Computed values

Calculations on In_Mn in a sheet of NiMnCl4 (25% In doping) with GGA-PBE yield a total spin moment m_s of the cell of 22 μB and a largest local magnetic moment (spin contribution) of 4.617 μB.
Calculations on neutral Va_As (site 1 of 5) in Al8P3As5 (space group Cm, monoclinic) (supercell of 32 atoms) with HSEsol (remark: doubtful) yield a total spin moment m_s of the cell of 0.500 μB and a largest local magnetic moment (spin contribution) of 0.050 μB.
With GGA-PBE, we obtain for Cl_Se (site 2 of 4) in Pd3PtTe4Se4 (space group P3m1, trigonal) (1/12 substitution) a DOS within ~0.4 eV of E_F of 0.423 states/eV per atom.
Calculations on P substituting for O in Hf6O (space group P-31c) (1 in 6) with r²SCAN (remark: doubtful) yield a substitutional energy of 4.08 eV.
With HSE06@PBE, we obtain for the (0 0 1) facet of low cristobalite (SiO2) (5.3 Å thick film) a computed E_g^dir of 5.242 eV. When bulk SiO2 (P42/mnm) is measured, the optical gap is 8.75 eV (single crystal, 290 K, optical absorption threshold).
With HSE06@PBE, we obtain for hexagonal La2O3 (space group P-3m1, trigonal) a computed E_g^dir of 5.903 eV. Experimentally, La2O3 (C-form, Ia-3) has an optical gap of 5.6 eV (film, onset of strong absorption, UV absorption edge).
Calculations on a (110) surface slab of GaAs (thickness ≈ 10 Å) with rev-vdW-DF2 yield a VBM depth below vacuum of 5.08 eV.
Calculations on Al2GaInO6 (space group Cm, monoclinic) with HSEsol yield a computed band-gap energy of 4.58 eV.